Calculated properties

Task: estimate the PBE result for tetragonal tin lead phosphide (Sn2PbP2) in P-4m2 (remark: without LO-TO splitting).
Answer: maximum zone-center phonon frequency (no LO-TO splitting) 181 cm^-1

Task: estimate the r2SCAN result for rhombohedral ordered Mg0.2Cd0.2Zn0.6S in R3m.
Answer: directionally averaged hole effective mass (harmonic mean) 0.598 m0

Experimentally, BP (zinc blende, F-43m) at ambient pressure has a highest zone-centre phonon of 794 cm⁻¹ (300 K, Raman scattering).
Q: What does LDA give for wurtzite boron phosphide in P6_3mc (under 7.5 GPa) (remark: without LO-TO splitting)?
A: The maximum zone-center phonon frequency (no LO-TO splitting) is 850 cm^-1.

Task: estimate the AM05 result for Pb2SbNbO6 in Amm2.
Answer: volume 16.5 Å³ per atom